Simulation summary

| compound | space group | case | theory | remark | result | experiment |
|---|---|---|---|---|---|---|
| ordered Ge0.2Si0.8 | I41/a | neutral Si vacancy defect (VSi), 40-atom cell | r2SCAN | - | mean outward relaxation of the nearest neighbours around the defect -0.268 angstrom; largest displacement of a host atom 0.379 angstrom | - |
| HfZr3Ta2N6 | Cm | N-site Cl (ClN) (next to 2 Hf, 2 Ta and 2 Zr), 1 in 18 | r2SCAN | - | D(E) averaged from about 0.4 eV below to about 0.4 eV above EF 0.340 states/eV per atom | - |
| ordered AlTe0.5S0.5 | P4/mmm | - | PET-OMat-S (machine-learned potential) | - | mean atomic volume 21.8 Å^3/atom | - |
| Hf5S6Se4 | C2/m | - | rVV10 | doubtful | me* 0.58 m₀ | - |
| Ta2W3Mo2 | C2/m | neutral W vacancy (8-fold site), 28-atom cell | HISS | - | D(E) averaged from about 0.4 eV below to about 0.4 eV above EF 0.452 states/eV per atom | - |
| Zn3Se2Te | Cc | - | HSE06 | - | calculated smallest direct gap 2.127 eV; directionally averaged hole effective mass (harmonic mean) 0.323 m₀ | - |
| Fe5Co3 | I4/mmm | - | r2SCAN | - | mean atomic volume 11.4 Å^3/atom | - |
| Ti4WGe3 | I4/mcm | (101) facet, 9.0 Å film | optB88-vdW | doubtful: it includes the strain energy of another functional's geometry | surface formation energy 1.96 J m⁻² | - |
| Cr31Sb | I-4m2 | - | PBEsol | - | D(E) averaged from about 0.4 eV below to about 0.4 eV above EF 0.861 states/eV per atom | - |
| Mg3Sc2Au2Zn | P-4m2 | Zn-site Hg (HgZn), 1 in 4 | HSE06 | - | D(E) averaged from about 0.4 eV below to about 0.4 eV above EF 0.409 states/eV per atom | - |
| VCo2NiSi5 | P3m1 | (11-20) surface, 7.5 Å film | r2SCAN+rVV10 | - | surface formation energy 2.33 J m⁻² | - |
| orthorhombic yttrium nickelate | - | (100) facet, 5.5 Å film | LDA | - | total magnetic moment per atom 0.21 Bohr magnetons per atom | - |
| Co5Ga4Al | P4/mmm | (101) surface, 11.1 Å film | PBEsol | doubtful | spin polarisation in the vicinity of the Fermi level -9.33 % | - |
| HfZr5N5 | P-1 | Zr-site Nb (NbZr) (site 3 of 3), 1 in 15 | r2SCAN | - | D(E) averaged from about 0.4 eV below to about 0.4 eV above EF 0.371 states/eV per atom | - |
| PdCrO4 | I41md | (110) facet, 8.9 Å film | r2SCAN | - | surface formation energy 0.94 J m⁻² | - |
| CuIn4AlSe8 | P-42m | - | BEEF-vdW | - | C13 20.04 GPa; C33 39.18 GPa; C44 21.79 GPa; Poisson's ratio from the Hill-averaged bulk and shear moduli 0.248 | - |
| Al3PAs2 | C2 | (100) surface, 11.9 Å film | PBEsol | - | calculated smallest direct gap 0.974 eV | - |
| In2Ga4Te3S3 | Cm | two-dimensional structure, 2 layers | r2SCAN+D3(BJ) | - | me* 0.29 m₀ | - |
| Co3NiSiGe | Pmn21 | neutral Si vacancy defect (VSi), 24-atom cell | r2SCAN | - | D(E) averaged from about 0.4 eV below to about 0.4 eV above EF 0.650 states/eV per atom; spin polarisation in the vicinity of the Fermi level -41.97 %; total magnetization of the cell 15.61 μB; largest local magnetic moment (spin contribution) 1.687 μB | - |
| 3R-YCuO2 | - | Cu-site Cd (CdCu), 1 in 7 | HSE06 | - | calculated width of the largest electronic gap close to EF 1.702 eV; calculated energy gap between occupied and unoccupied states 0.646 eV; total magnetization of the cell 1 μB; largest local magnetic moment (spin contribution) 0.218 μB | undoped YCuO2 (phase not stated): optical gap = 3.5 eV |
| Ba2ThCu2S5 | C2/m | Cu-site Mg (MgCu), 1 in 6 | HSE06 | - | calculated width of the largest electronic gap close to EF 1.719 eV; calculated energy gap between occupied and unoccupied states 0.000 eV | undoped Ba2ThCu2S5 (C2/m): band gap = 1.86 eV (single crystal, single-crystal optical measurement) |
| Ti3Zn2N | P4132 | (001) facet, 5.1 Å film | HSE06 | - | calculated energy band gap 0.00 eV | - |
| Hf10PtSb5 | C2 | neutral Sb vacancy defect (VSb) (next to 10 Hf), 32-atom cell | SCAN+rVV10 | - | D(E) averaged from about 0.4 eV below to about 0.4 eV above EF 0.715 states/eV per atom | - |
| In2Ga2PAs3 | Pm | P-site Sb (SbP), 1 in 4 | SOGGA | - | calculated energy gap between occupied and unoccupied states 0.117 eV | - |